First-principles data

Task: estimate the GGA-PBEsol result for CaF2-type CoSi2 (under biaxial strain of +1.6% in the (001) plane).
Answer: cell volume per atom 12.7 Å³/atom
In experiments on unstrained CoSi2 (Fm-3m), the volume is 12.87 Å³/atom (diffraction).

Q: What does GGA-PBE give for ordered PtGe0.5Si0.5 in P2_1/m?
A: The cell volume per atom is 16.2 Å³/atom.

Task: estimate the LDA result for AsI3 in P6_3.
Answer: cell volume per atom 34.8 Å³/atom
When AsI3 (R-3) is measured, the volume is 40.19 Å³/atom (diffraction).

Task: estimate the CHGNet 0.3.0 (machine-learned potential) result for SnAu2La2As in P-6m2.
Answer: cell volume per atom 25.4 Å³/atom

Q: What does GGA-PBEsol give for Ga2In2N3As in Pmm2?
A: The cell volume per atom is 15.8 Å³/atom.

Q: What does LDA give for GeBi2Te4 in R3m?
A: The cell volume per atom is 30.7 Å³/atom.
In experiments on GeBi2Te4 (R-3m), the volume is 29.61 Å³/atom (diffraction).

Q: What does GGA-PBEsol give for NbFeSn2O6 in P4/mmm (P = 3 GPa)?
A: The cell volume per atom is 11.8 Å³/atom.

Task: estimate the PET-OMat-S (machine-learned potential) result for Mn2YSi2 in I4/mmm.
Answer: cell volume per atom 15.6 Å³/atom

Task: estimate the rigid-ion Morse (force field) result for MgGeO3 in R32 (under biaxial strain of +1.6% in the (11-20) plane).
Answer: cell volume per atom 10.0 Å³/atom
Experiment gives unstrained MgGeO3 (C2/c) a volume of 10.88 Å³/atom (293 K, diffraction).

Task: estimate the SevenNet-l3i5+D3(BJ) (machine-learned potential) result for NbTaLiAgO6 in R3.
Answer: cell volume per atom 12.3 Å³/atom

Task: estimate the PBE+D3(BJ) result for PtHfS4 in P2/m (uniaxial [001] strain of -4.5%).
Answer: cell volume per atom 19.2 Å³/atom

Q: What does GGA-PBE give for Cu2ZnO4 in I41/amd (+1% biaxial strain in the (110) plane)?
A: The cell volume per atom is 11.8 Å³/atom.

Task: estimate the SevenNet-l3i5 (machine-learned potential) result for CoPd3Si4 in P4mm.
Answer: cell volume per atom 13.8 Å³/atom

Task: estimate the GGA-PBEsol result for Cu4AuPd3 in Pmm2.
Answer: cell volume per atom 13.4 Å³/atom

Q: What does GGA-PBE give for CSiO4 in Fmmm (P = 6 GPa)?
A: The cell volume per atom is 13.7 Å³/atom.

Q: What does GGA-PBEsol give for VNbN2 in P4/mmm?
A: The cell volume per atom is 9.6 Å³/atom.

Task: estimate the PET-MAD-S 1.6 (machine-learned potential) result for GaAl2PAs2 in P3m1.
Answer: cell volume per atom 22.0 Å³/atom

Task: estimate the GGA-PBEsol result for FeB-type TiSi in Pnma (+2% uniaxial strain along [001]).
Answer: cell volume per atom 14.7 Å³/atom

Task: estimate the GGA-PBE result for GaMg2Li in Fm-3m.
Answer: cell volume per atom 18.5 Å³/atom
When it is measured, the volume is 17.72 Å³/atom (diffraction).

Q: What does BLYP give for rock-salt ZrN in Fm-3m?
A: The cell volume per atom is 12.6 Å³/atom.
Experimentally, it has a volume of 11.99 Å³/atom (diffraction).

Task: estimate the GGA-PBEsol result for ordered K0.5Na0.5AlTe2 in I422.
Answer: cell volume per atom 29.6 Å³/atom

Q: What does MACE-MPA-0 (machine-learned potential) give for stishovite (SiO2) in P4_2/mnm (P = 9 GPa)?
A: The cell volume per atom is 7.9 Å³/atom.
Experiment gives SiO2 (P42/mnm) at ambient pressure a volume of 7.75 Å³/atom (diffraction).

Q: What does CHGNet 0.3.0 (machine-learned potential) give for VPtSi in P6_3/mmc (under biaxial strain of +0.75% in the (0001) plane)?
A: The cell volume per atom is 14.0 Å³/atom.

Q: What does CHGNet 0.3.0 (machine-learned potential) give for AlFeLa2O6 in P4/mmm (P = 10 GPa)?
A: The cell volume per atom is 11.1 Å³/atom.